Calculated properties

crystal  symmetry  case  functional  remark  result  expt.
rhombohedral Ti₃S₃Se₂Te  R3, no. 146  under 0.5 GPa  rVV10  -  electronic density of states near the Fermi level (within about 0.2 eV) 0.351 states/eV per atom  -
tetragonal Zr₄TiZn  P4/mmm, no. 123  -  optB88-vdW  -  electronic density of states near the Fermi level (within about 0.2 eV) 1.213 states/eV per atom  -
orthorhombic W₂VSi₆  Fmmm, no. 69  -  optB88-vdW  -  electronic density of states near the Fermi level (within about 0.2 eV) 0.318 states/eV per atom  -
tetragonal Y₄Zr  I4/m, no. 87  -  HSE06  -  electronic density of states near the Fermi level (within about 0.2 eV) 1.028 states/eV per atom  -
orthorhombic Ag₈CuNi  Cmmm, no. 65  (001) in-plane biaxial strain of +3%  r²SCAN  doubtful  electronic density of states near the Fermi level (within about 0.2 eV) 0.286 states/eV per atom; strain energy per atom 7.638 meV atom⁻¹  -
orthorhombic AgInSe  Cmcm, no. 63  -  BEEF-vdW  -  electronic density of states near the Fermi level (within about 0.2 eV) 0.245 states/eV per atom  -
hexagonal CaAg₂Ga₃  P6/mmm, no. 191  lattice fixed to that of CaPd₂Ga₃  HSE12+SOC  doubtful: the k-mesh, or the interpolation on it, may be too coarse  electronic density of states near the Fermi level (within about 0.2 eV) 0.227 states/eV per atom  -
tetragonal MoPd₈  I4/mmm, no. 139  -  OFR2  -  electronic density of states near the Fermi level (within about 0.2 eV) 0.889 states/eV per atom  -
tetragonal Al₃PTe₂  I4/mmm, no. 139  -  PBEsol  -  electronic density of states near the Fermi level (within about 0.2 eV) 0.288 states/eV per atom; c11 134.8 GPa; c12 34.81 GPa; c13 47.01 GPa; c33 19.45 GPa; c44 12.83 GPa  -
trigonal NbMo₂Se₂Te₄  P3m1, no. 156  under 4.5 GPa  rVV10  -  electronic density of states near the Fermi level (within about 0.2 eV) 0.435 states/eV per atom  -
rhombohedral In₂Te  R3̄m, no. 166  under 6 GPa  HISS+SOC  -  electronic density of states near the Fermi level (within about 0.2 eV) 0.300 states/eV per atom  -
orthorhombic ScGaAl  Pmma, no. 51  -  r²SCAN  -  electronic density of states near the Fermi level (within about 0.2 eV) 0.363 states/eV per atom  -
trigonal Au₂In₂Sb  P3̄m1, no. 164  uniaxially strained by -4.5% along [112̄0], zero transverse strain  MS-B86bl  -  electronic density of states near the Fermi level (within about 0.2 eV) 0.359 states/eV per atom  -
tetragonal Sc₂PtO₂  I4/mmm, no. 139  -  TASK  doubtful  electronic density of states near the Fermi level (within about 0.2 eV) 0.013 states/eV per atom  -
CdCuOS  P4/nmm  -1.5% biaxial strain in the (100) plane  r2SCAN+SOC  -  electronic density of states near the Fermi level (within about 0.2 eV) 0.247 states/eV per atom; direction-averaged in-plane stress σip (positive for tension) -1.589 GPa  -
D019 Fe₃Sn  -  (0001) in-plane biaxial strain of -2.4%  PBEsol  -  electronic density of states near the Fermi level (within about 0.2 eV) 0.590 states/eV per atom; spin polarization near the Fermi level -24.87 %; maximum local spin moment 2.201 μB; strain energy per atom 13.26 meV atom⁻¹; direction-averaged in-plane stress σip (positive for tension) -7.546 GPa  unstrained Fe3Sn (P63/mmc): ordered moment 2.2 μB (for Fe, saturation magnetisation)
monoclinic MoPt₂Se₄Te₂  C2/m, no. 12  -  rev-vdW-DF2  -  electronic density of states near the Fermi level (within about 0.2 eV) 0.405 states/eV per atom; spin polarization near the Fermi level 44.61 %; maximum local spin moment 1.906 μB  -
hexagonal close-packed Ru  -  ε_[11̄00] = -1%, uniaxial  MS-PBEl  -  electronic density of states near the Fermi level (within about 0.2 eV) 0.755 states/eV per atom; ⟨vF⟩ 6.778 10⁵ m/s; strain energy per atom 2.510 meV atom⁻¹; uniaxial stress σ (positive in tension) -5.802 GPa  -
orthorhombic ZrTa₃Al₂  Fmm2, no. 42  -  PBEsol  -  electronic density of states near the Fermi level (within about 0.2 eV) 0.485 states/eV per atom; isotropic shear modulus μ (Hill approximation) 94.50 GPa; modulus of elasticity (Hill average) 237.9 GPa; unscreened plasma energy averaged over polarisation directions 2.930 eV; ⟨ρλ⟩ (orientational average) 20.39 10⁻¹⁶ Ω m²; Poisson's ratio (Voigt–Reuss–Hill average) 0.259  -
cubic MgRh₂Si  Fm3̄m, no. 225  -  HSE12  -  electronic density of states near the Fermi level (within about 0.2 eV) 0.152 states/eV per atom; ⟨vF⟩ 8.028 10⁵ m/s  -
D03 Fe₃Ga  -  sheared by +2.25% between the [001] and [110] axes  LDA  -  electronic density of states near the Fermi level (within about 0.2 eV) 0.948 states/eV per atom; ⟨vF⟩ 2.284 10⁵ m/s; spin polarization near the Fermi level -42.41 %; maximum local spin moment 2.405 μB  unstrained Fe3Ga (Fm-3m): ordered moment 1.5 μB (for Fe, 298 K, site A)
hexagonal BaZnGe  P6₃/mmc, no. 194  +2.4% (0001) biaxial strain, out-of-plane dimension fixed  rMGGAC  -  electronic density of states near the Fermi level (within about 0.2 eV) 0.127 states/eV per atom  -
orthorhombic Ti₂SiGe₃  Amm2, no. 38  lattice fixed to that of Mo₂SiGe₃  PBEsol  -  electronic density of states near the Fermi level (within about 0.2 eV) 0.809 states/eV per atom; unscreened plasma energy averaged over polarisation directions 5.712 eV; ⟨ρλ⟩ (orientational average) 7.939 10⁻¹⁶ Ω m²  -
monoclinic Nb₂CdCl₆  C2/m, no. 12  -  HSE06+D3(BJ)  -  electronic density of states near the Fermi level (within about 0.2 eV) 0.139 states/eV per atom  -